MACE-MPA-0 (machine-learned potential) run on ZnFe2RuC [P4/mmm], under uniaxial strain of +1.2% in the [001] direction finished: volume = 12 Å³ per atom
r²SCAN+D3(BJ) run on C8H26Al2N4 [P-1], at 3 GPa finished: mean electron effective mass = 1.22 electron masses
r²SCAN run on GaCdMn4C2 [P-6m2] finished: formation energy = -0.1 eV per atom
SevenNet-l3i5 (machine-learned potential) run on Ta2MoPd9 [P4/mmm] finished: bulk modulus = 187 GPa
HSE run on AlRuMg [Amm2] finished: density of states within about 0.2 eV of the Fermi level = 0.277 states/eV per atom
r²SCAN run on Na2AgAuTe2 [Pmmn] finished: density = 6.302 g/cm³, mean distance to the nearest neighbour = 2.922 Å
HSE06+D3(BJ) run on A7 P [R-3m], -3% biaxial strain in the (0001) plane finished: density of states within about 0.2 eV of the Fermi level = 0.145 states/eV per atom
BLYP run on BiFeLaBaO6 [Cm] finished: net magnetic moment = 0.4 μB per atom
SevenNet-0 (machine-learned potential) run on Al3Ga3N5Sb [Pmm2] finished: volume = 14 Å³ per atom
PET-OMat-S (machine-learned potential) run on TiKCs2F6 [Fm-3m], (111) plane strained biaxially by -2.25% finished: energy relative to the unstrained cell = 3.010 meV/atom, mean in-plane stress, positive in tension = -1.144 GPa
GGA-PBEsol run on Au2SrBaS2F2 [P4mm] finished: calculated smallest direct gap = 0.415 eV
GGA-PBEsol run on InAgZr [P-62m] (remark: without LO-TO splitting) finished: highest zone-center phonon frequency = 183 cm⁻¹
M06-SX run on ZrRbBr3 [P63/mmc] finished: calculated band gap = 0.0 eV
r²SCAN run on KO [Cmce], under uniaxial strain of -1.5% in the [100] direction finished: volume = 19 Å³ per atom [measured: unstrained KO (Cmce): volume = 19.10 Å³/atom (diffraction)]
r²SCAN run on Ga4Ni [P3121] finished: formation energy = -0.1 eV per atom
GGA-PBEsol run on ZnCd5S2Te4 [Cm], +3% equibiaxial strain in (001), other strain components zero finished: hole mass (harmonic mean over directions) = 0.150 m_e, mean in-plane stress, positive in tension = 2.877 GPa
EAM (force field) run on Ni7PtCoFe3 [Pmmm], (001) plane strained biaxially by -0.5% finished: energy relative to the unstrained cell = 0.249 meV/atom, mean in-plane stress, positive in tension = -0.722 GPa
r²SCAN run on Tl2TeO4 [I4/mmm] finished: volume = 17 Å³ per atom
GGA-PBEsol run on AlTi4C2O [P-6m2], same cell size and shape as Ti4GaC2O finished: density of states within about 0.2 eV of the Fermi level = 0.370 states/eV per atom, shear modulus (Hill average) = 142.8 GPa, Young's modulus (Hill average) = 343.2 GPa, elastic constant C11 = 392.7 GPa, elastic constant C12 = 88.86 GPa, elastic constant C13 = 97.74 GPa
r²SCAN+rVV10 run on orthorhombic CrB, under +3% shear between [001] and [010] finished: density of states within about 0.2 eV of the Fermi level = 0.600 states/eV per atom, mean Fermi velocity = 3.638 10⁵ m/s, energy relative to the unstrained cell = 5.616 meV/atom, shear stress = 7.303 GPa
HSE run on Sc4InAl2N7 [R-3m], at 4.5 GPa finished: calculated smallest direct gap = 2.752 eV
optPBE-vdW run on Pd7Hf [Fm-3m], at 3 GPa finished: Poisson's ratio (Hill average) = 0.347, longitudinal speed of sound in a polycrystal = 4.658 km/s, transverse speed of sound in a polycrystal = 2.254 km/s, elastic Debye temperature = 301.6 K
vdW-DF3-opt2 run on In2PSb [P-4m2] finished: volume = 25 Å³ per atom
r²SCAN run on AgPS [Pnma], at 2 GPa finished: calculated smallest direct gap = 0.570 eV
PET-MAD-S 1.6+D3(BJ) (machine-learned potential) run on PAt3 [R-3], (0001) plane strained biaxially by -0.75% (remark: doubtful: it relaxed to a cell whose proportions differ from the given one's by over 8%) finished: energy relative to the unstrained cell = 0.334 meV/atom, mean in-plane stress, positive in tension = -0.181 GPa
HSE run on Sn2SrTe3 [P-3m1] finished: volume = 34 Å³ per atom
GGA-PBEsol run on Pt6ZnMg [Fm-3m], (111) plane strained biaxially by -1.6% finished: calculated band gap = 0.0 eV
SevenNet-l3i5 (machine-learned potential) run on Sn2AuYS4 [P2/m] finished: volume = 23 Å³ per atom
GGA-PBEsol run on FeCuSb [P4/nmm] finished: density of states within about 0.2 eV of the Fermi level = 0.539 states/eV per atom, spin polarisation near the Fermi level = -15.68 %, shear modulus (Hill average) = 49.16 GPa, Young's modulus (Hill average) = 129.1 GPa, elastic constant C11 = 166.1 GPa, elastic constant C12 = 100.3 GPa
DFT-LDA run on CuCl2 [C2/m], same cell size and shape as CuBr2 finished: net magnetic moment = 0.3 μB per atom
HISS run on Al7NiRh2Cu4 [C2/m], same cell size and shape as Ru4Rh2NiAl7 finished: calculated band gap = 0.0 eV
LMBJ run on In8N2AsP3Sb2 [C2] finished: hole mass (harmonic mean over directions) = 0.104 m_e